Simulation summary

Crystal; Symmetry; Case; Functional; Calculated band gap [eV]; experiment
monoclinic Cu2GeS3; Cc; +1.6% uniaxial strain along [001]; LDA; 0.23; unstrained Cu2GeS3 (Cc): band gap = 1.59 eV (exciton photoluminescence)
La3SrBa2N3O3; Cm; -; RS-DDH; 2.47; -
indium vanadate; Cmcm; -; r2SCAN0; 5.74; -
SnAl2Se; I-42d; (110)-plane biaxial strain: +1%; M08-SO; 3.22; -
AlFeCo2; Fm-3m; -1.5% uniaxial strain parallel to [111]; optB88-vdW; 0.00; -
Sc3Y2N5; C2/m; -; LC-ωPBE; 5.62; -
Hg3SnSeTe3; P4/mmm; on the lattice of Pb3SnSeTe3; HSE06; 0.00; -
L12-ordered Pt3Co; -; (001)-plane biaxial strain: +3%; HSE06; 0.00; -